[HSE] montroydite (HgO) in Pnma: calculated maximum gap around the Fermi energy = 2.446 eV, calculated HOMO-LUMO gap = 2.446 eV; vs expt.: band gap = 2.19 eV (powder, photoconductivity)
[MACE-MPA-0 (machine-learned potential)] (11-20)-oriented ordered Sc0.75Al0.25N surface in R-3m, no. 166, thickness t = 4.7 Å: surface energy per unit area = 2.62 J/m²
[GFN1-xTB (tight binding)] CuAu-I Ga0.5Al0.5As: volume per atom = 22.8 Å³/atom
[WC] MoTi in Pm-3m: density of states N(E) averaged over approximately EF ± 0.2 eV = 1.666 states/eV per atom, average Fermi velocity = 4.378 10⁵ m/s
[GGA-PBEsol] germanium nitride (Ge3N4) in I-43d, no. 220, neutral V_{N} center, 28-atom simulation cell: net spin magnetisation per cell = 0.926 μB, max. atomic spin moment ms = 0.068 μB
[PET-MAD-S 1.6 (machine-learned potential)] Hg2SSe in P3m1, (11-20) surface, 8.5 Å film: surface energy per unit area = 0.17 J/m²
[GGA-PBE] zinc telluride (ZnTe), (110) film, thickness ≈ 9 Å, Se substituted for the outermost Te: VBM depth below vacuum = 5.43 eV
[PBE+D3(BJ)] Li2ClBr in P4/mmm, (110) surface, 16.0 Å film: electron affinity (EA) = 1.35 eV
[r²SCAN] BaSrH3NO6 in P-6, no. 174 (remark: doubtful): mh* (harmonic average over directions) = 2.010 m_0
[GGA-PBEsol] (010)-oriented In6P3Sb2As surface in Cm, no. 8, thickness t = 6.5 Å: VBM depth below vacuum = 5.02 eV
[GGA-PBEsol] CaMgF4 in P4/mmm, no. 123, Na_{Ca} center, substituted fraction x = 1/4 (remark: doubtful: the moment doesn't fit the electron count, so bands are partly filled on this k-mesh): net spin magnetisation per cell = 0.810 μB, max. atomic spin moment ms = 0.060 μB
[GGA-PBEsol] wurtzite AlN in P63mc, O substituting for N, 25% O: lattice constant a = 3.113 angstrom, c-axis lattice parameter = 5.144 angstrom, average distance from the dopant site to its 4 nearest neighbors = 1.988 angstrom, per-atom volume change ΔV/V0 = 3.175 %